ZrAlB₄ (P6/mmm, no. 191)
functional: r²SCAN
volume: 9.4 Å³/atom

Sr₃Ag₃Au₂ (Cmcm, no. 63)
functional: r²SCAN
volume: 26.8 Å³/atom

C₅H₆N₂NiO₆ (P1̄, no. 2)
functional: r²SCAN+U+rVV10
volume: 9.2 Å³/atom
experiment: volume = 9.49 Å³/atom (100 K, diffraction)

La3Ni4 (Cmcm)
functional: r²SCAN
volume: 20.1 Å³/atom